DFT results

Calculations on InP (indium monophosphide) (P-6m2) with PBE yield a density of states within about 0.2 eV of the Fermi level of 0.495 states/eV per atom, a mean Fermi velocity of 8.326 10⁵ m/s, a shear modulus (Hill average) of 21.35 GPa, a Young's modulus (Hill average) of 57.57 GPa, an energy relative to the zinc blende structure of 404.9 meV/atom and a Poisson's ratio (Hill average) of 0.348. Experimentally, InP (F-43m) has a shear modulus of 34.3 GPa (isotropic average of measured elastic constants), a Young's modulus of 86 GPa and a Poisson's ratio of 0.36.